Simulation summary

Q: What does DFT (LDA) give for the (100) surface of Ge4Si [C2/m] (11.4 Å film, hydrogen-capped)?
A: The electron affinity is 3.74 eV.

Q: What does DFT-HSE06 give for the (11-20) surface of InAlAsSb [R3m] (4.4 Å film)?
A: The electron affinity is 3.45 eV.

Task: estimate the DFT-PBEsol result for a slab model of the (010) surface of ZrSiN2F2 (about 7 Å thick (on the ordered crystal's own axes)).
Answer: electron affinity 3.24 eV

Q: What does r2SCAN+rVV10 give for a 2D sheet of Bi2OS2 [P4/nmm] (2 layers)?
A: The electron affinity is 4.23 eV.

Q: What does BLYP give for half-Heusler ScPdSb (110) (8.9 Å film)?
A: The electron affinity is 3.47 eV.

Q: What does DFT-PBE give for HgSiN2 (11-20) [P3m1] (9.4 Å film) (remark: doubtful: the cells may differ in a second way, such as a distortion that only some of them made, so their differences needn't come from the stated change)?
A: The electron affinity is 4.55 eV.

Task: estimate the HSE06@PBE result for a slab model of the (110) surface of CdO (about 9 Å thick).
Answer: electron affinity 5.45 eV

Q: What does r2SCAN+D3(BJ) give for a 2D sheet of Janus SnSSe (1 layer) (remark: doubtful)?
A: The electron affinity is 5.07 eV.

Task: estimate the DFT-PBE result for the (10-10) surface of wurtzite GaN [P63mc] (8.4 Å film).
Answer: electron affinity 4.16 eV
In the lab, it shows an electron affinity of 4.06 eV ((10-10) face, scanning tunnelling spectroscopy in vacuum).

Task: estimate the HSEsol result for HgZnS2 (11-20) [P3m1] (3.9 Å film).
Answer: electron affinity 3.55 eV

Task: estimate the DFT-PBE result for tetragonal zircon BiVO4 (110) [I41/amd] (5.2 Å film).
Answer: electron affinity 4.55 eV

Task: estimate the DFT-PBE result for RuGeS (100) [Pmn21] (7.4 Å film).
Answer: electron affinity 4.46 eV